Simulation summary

compound, symmetry, method, result, experiment
LaOSe, #139, r²SCAN, energy above hull (E_hull) 40 meV atom⁻¹; energy of cohesion 5.93 eV/atom; density 5.79 g cm⁻³, -
MgGeO3, Pmma, HSE, calculated minimum direct band gap 4.53 eV; calculated band-gap energy (incl. SOC) 3.96 eV, "MgGeO3 (Pbca): optical gap = 5.68 eV (polycrystal, 295 K, diffuse reflectance)"
AuCu₅Pd₆, #65, r²SCAN, worst-axis ρ_0λ 12.0 ×10⁻¹⁶ Ω m², -
Ga₃Ir₂Mg, #65, r²SCAN, mean Bader charge on magnesium atoms 1.55 e; mean Bader charge on iridium atoms -1.60 e; mean Bader charge on gallium atoms 0.55 e, -